Simulation summary

Compound & Symmetry & Case & Functional & Result & experimental value \\
\hline
Zr3Mn8Zn & Cm & - & DFT-PBE & lattice parameter a 8.419 angstrom; lattice constant b 4.857 angstrom; c-axis length 8.143 angstrom; lattice parameter β (conventional cell) 90.00 degrees & - \\
MgZn3S4 & P-43m & -1.5% equibiaxial strain in (111) & PET-MAD-S 1.6 (machine-learned potential) & mean atomic volume 19.9 Å^3/atom & - \\
alpha-Ga2O3 & R-3c & -2% equibiaxial strain in (0001) & DFT-PBEsol & strain energy E_s 11.96 meV/atom; average in-plane normal stress (+ tensile, − compressive) -9.710 GPa & - \\
AuIn & P3m1 & -3% equibiaxial strain in (0001) & revTPSS & DOS near E_F (about ±0.4 eV) 0.335 states/eV per atom & - \\
ferruccite (NaBF4) & Cmcm & - & DFT-PBE & calculated lowest direct bandgap 8.263 eV & - \\
demicheleite-(Cl) (BiSCl) & Pnma & +3% biaxial strain in the (001) plane, other dimensions held & PET-OMat-S+D3(BJ) (machine-learned potential) & strain energy E_s 8.285 meV/atom; average in-plane normal stress (+ tensile, − compressive) 1.614 GPa & - \\
NaCl-type AgI & - & +0.8% equibiaxial strain in (001) & GFN1-xTB (tight binding) & mean atomic volume 29.2 Å^3/atom & unstrained AgI (P6mm): volume = 34.45 Å³/atom (diffraction) \\
ScAlN2 & P3m1 & +0.75% uniaxial strain along [0001] & rev-vdW-DF2 & calculated electronic band gap 3.10 eV & - \\
Si3H & - & sheet, biaxial in-plane strain ε = +2% & DFT (LDA) & lowest optical phonon frequency at Γ (imaginary shown as negative) 68.32 cm-1 & - \\
cubic PbHfO3 & Pm-3m & - & DFT-PBEsol & CBM effective mass 0.26 m_0 & - \\
TaMoN & I-4m2 & - & DFT-PBEsol & mean atomic volume 12.3 Å^3/atom & TaMoN (P4/nmm): volume = 12.34 Å³/atom (diffraction) \\
Cs2PbGeI6 & Fm-3m & - & DFT (r2SCAN) & bulk modulus K 19 GPa & - \\
AlIn5SbAs5 & Pm & - & DFT (r2SCAN) & mean atomic volume 28.6 Å^3/atom & - \\
Hf4PdGe8 & Pmm2 & under an applied pressure of 5 GPa & DFT-PBE & DOS near E_F (about ±0.4 eV) 0.296 states/eV per atom & - \\
In2GaAlAs3P & Cm & (001) biaxial strain, ε_∥ = +2.4%, ε_⊥ = 0 & DFT-PBEsol & average nearest-neighbour interatomic distance 2.489 angstrom; smallest first-neighbour distance of phosphorus 2.388 angstrom; longest P–neighbour distance in the first coordination sphere 2.589 angstrom & - \\
Ge7Si & Cmm2 & +2% equibiaxial strain in (001) & HSE03 & calculated lowest direct bandgap 0.344 eV & - \\